{"compound": "AgAu3O6", "space_group": "No. 1", "method": "HSE", "computed band gap [eV]": 1.87}
{"compound": "LiSr(CO3)F", "space_group": "No. 174", "method": "HSE", "computed band gap [eV]": 6.38}
{"compound": "Sr8Bi4Ta3SbO24", "space_group": "No. 2", "method": "HSE", "computed band gap [eV]": 3.25}
{"compound": "KPbLaF6", "space_group": "No. 174", "method": "HSE", "computed band gap [eV]": 6.52}
{"compound": "KBrO3 (potassium bromate)", "space_group": "No. 160", "method": "HSE", "computed band gap [eV]": 5.19}
{"compound": "HgI2 (mercuric iodide)", "space_group": "No. 122", "method": "HSE", "computed band gap [eV]": 2.35, "observed": "HgI2 (red tetragonal, P42/nmc): band gap 2.1 eV (300 K)"}
{"compound": "AcMgSnH", "space_group": "No. 156", "method": "HSE", "computed band gap [eV]": 0.98}
{"compound": "Ba2CdTe3", "space_group": "No. 62", "method": "HSE", "computed band gap [eV]": 2.16}
{"compound": "TeOF2", "space_group": "No. 4", "method": "HSE", "computed band gap [eV]": 5.78}
{"compound": "RbK3Te4", "space_group": "P-6m2", "method": "HSE", "computed band gap [eV]": 1.00}
{"compound": "BeGeN2", "space_group": "Pm", "method": "HSE", "computed band gap [eV]": 4.83, "observed": "BeGeN2 (Pmc21): band gap 4.9 eV (powder, diffuse reflectance)"}
{"compound": "Na2YInO4", "space_group": "No. 166", "method": "HSE", "computed band gap [eV]": 3.98}
{"compound": "rhombohedral yttrium oxychloride", "method": "r²SCAN", "computed band gap [eV]": 4.81}
{"compound": "AlGeTe", "space_group": "No. 166", "method": "HSE", "computed band gap [eV]": 1.26}
{"compound": "AuPo2Cl", "space_group": "No. 63", "method": "r2SCAN+rVV10", "computed band gap [eV]": 0.00}
{"compound": "La2Lu3Pd2Ag2", "space_group": "No. 107", "method": "r²SCAN", "computed band gap [eV]": 0.00}